Calculated properties

r2SCAN run on trigonal Y3IrPd2Al3 (P31m, no. 157), Au_{Pd}, 1 in 6 finished: cell parameter a = 7.042 Å, lattice parameter c = 4.151 Å, mean dopant–neighbour distance over the 9 closest atoms = 2.935 Å, volumetric strain based on volume per atom = 0.609 %
rVV10 run on tetragonal Cu2MoSe4 (I-42m, no. 121), nanosheet, 3 layers finished: cleavage energy E_cl = 0.43 J m⁻²
PBEsol run on Ca2Pd6Ga (C2/m) (remark: without LO-TO splitting) finished: maximum zone-center phonon frequency (no LO-TO splitting) = 285 1/cm
MACE-MPA-0 (machine-learned potential) run on trigonal Ca2MgO3 (P-3m1, no. 164), Ga_{Mg}, 1 in 4 finished: substitution energy E_sub = 3.24 eV
PBEsol run on 3R β-CuCNS (R3m, no. 160), Se_{C}, 25% Se finished: calculated largest gap near E_F = 1.224 eV, calculated ε(lowest unoccupied) − ε(highest occupied) = 0.303 eV; vs observed: undoped CuCNS (beta, hexagonal (rhombohedral), R3m): band gap 3.6 eV (powder, UV-visible absorption)
HISS run on monoclinic IrP2 (P21/c, no. 14), (010)-oriented surface, 14.5 Å film finished: calculated bandgap energy = 0.48 eV; vs observed: bulk IrP2 (arsenopyrite, P21/c): optical gap 1.0 eV (powder, 295 K, approximate, diffuse reflectance)
r2SCAN+rVV10 run on Sr4Ag (Fmmm) finished: average DOS within approximately ±0.4 eV of the Fermi level = 1.021 states/eV per atom
MACE-MPA-0 (machine-learned potential) run on tetragonal CoGa2 (I4/mmm, no. 139) finished: elastic tensor component C44 = 50.13 GPa, Poisson's ratio (Voigt–Reuss–Hill average) = 0.294, isotropic aggregate V_P = 4.724 km s⁻¹, v_t (polycrystal) = 2.550 km s⁻¹, elastic Debye temperature θ_D = 341.2 K
HSE06 run on AuAsTe (C2/m), (100) surface, 11.9 Å film finished: calculated bandgap energy = 0.00 eV
LDA run on Ca2PbBr6, neutral Br vacancy (next to 1 Ca and 2 Pb) in a sheet, 27-atom cell finished: total spin moment m_s of the cell = 1 μ_B, maximum local spin moment = 0.359 μ_B
HSE06 run on trigonal NaSrVF6 (P312, no. 149), Sr_{i}^{0}, 27-atom cell finished: calculated largest gap near E_F = 3.965 eV, total spin moment m_s of the cell = 8 μ_B, maximum local spin moment = 2.255 μ_B
r2SCAN run on Ca3Tl4Al2 (C2/m) finished: average DOS within approximately ±0.4 eV of the Fermi level = 0.365 states/eV per atom
PBEsol run on hexagonal ThHg3 (P63/mmc, no. 194), In_{Hg}, 1 in 18 finished: average DOS within approximately ±0.4 eV of the Fermi level = 0.585 states/eV per atom
LDA run on cubic PdNiIn2 (Fm-3m, no. 225), (110)-oriented surface, 9.0 Å film (remark: doubtful: it includes the strain energy of another functional's geometry) finished: γ_surf = 1.12 J m⁻²
MS2 run on tetragonal RhAl3 (P42/mnm, no. 136) finished: average DOS within approximately ±0.4 eV of the Fermi level = 0.219 states/eV per atom
r2SCAN run on monoclinic La4Pd2Sn5 (C2/m, no. 12), (110)-oriented surface, 8.6 Å film finished: ⟨d_NN⟩ = 2.881 Å, film thickness t from the outermost nuclear positions = 7.343 Å, min. internuclear distance = 2.678 Å
r2SCAN run on ZrNbTe4 (C2/m), sheet, 1 layer (remark: doubtful: it includes the strain energy of another functional's geometry) finished: E_f = -0.73 eV atom⁻¹
r2SCAN run on trigonal ordered Hf0.5Ti1.5Al (P-3m1, no. 164) finished: cell parameter a = 4.599 Å, lattice parameter c = 5.658 Å
N12 run on CaPtAl, slab cut parallel to the (10-10) plane, about 12 Å thick (on the ordered crystal's own axes), with Sr for the outermost Ca finished: electron work function = 1.92 eV
LDA run on monoclinic In3SbS6 (P21/m, no. 11), (010)-oriented surface, 5.8 Å film (remark: doubtful: it includes the strain energy of another functional's geometry) finished: γ_surf = 0.79 J m⁻²
optB88-vdW run on Ti2IrGe2 (P4/mnc), neutral H interstitial, 40-atom cell finished: average DOS within approximately ±0.4 eV of the Fermi level = 0.694 states/eV per atom
MACE-MPA-0 (machine-learned potential) run on monoclinic SrTcO3 (C2/m, no. 12) finished: lowest q = 0 optical phonon frequency ν_opt (minus sign if imaginary) = 89.63 1/cm
HSE06 run on tetragonal Sc2InN3 (P4/nmm, no. 129), (100)-oriented surface, 8.0 Å film finished: calculated minimum direct band gap = 0.390 eV
TM run on Sn2GeSi3N8 (Cm), C substituting for N (site 1 of 6), 1 in 16 (remark: doubtful: it includes the strain energy of another functional's geometry) finished: substitution energy E_sub = 3.08 eV